| formula | space group | system | theory | volume [Å³/atom] | experiment |
|---|---|---|---|---|---|
| ThSi2-type YSi2 | I41/amd | - | PBEsol | 19 | YSi2 (P6/mmm): volume = 17.53 Å³/atom (diffraction) |
| Pd2NiPtSi2 | P21/m | 2 + 2 superlattice | r2SCAN | 14 | - |
| cubic BaSnO3 | Pm-3m | - | r2SCAN | 14 | volume = 13.87 Å³/atom (diffraction) |
| In2SeS | P4/nmm | 2/2 superlattice | SG4 | 23 | - |
| Ga2SbAs | P3m1 | 4 + 4 superlattice | PBEsol | 26 | - |
| Au2Ti | Cmcm | - | EAM (force field) | 18 | Au2Ti (I4/mmm): volume = 16.74 Å³/atom (diffraction) |
| CrN | Pnma | - | PBEsol | 8 | CrN (Fm-3m): volume = 8.92 Å³/atom (diffraction) |
| Ba2ScBiN6 | P4/mmm | 1/1 superlattice | PET-MAD-S 1.6 (machine-learned potential) | 16 | - |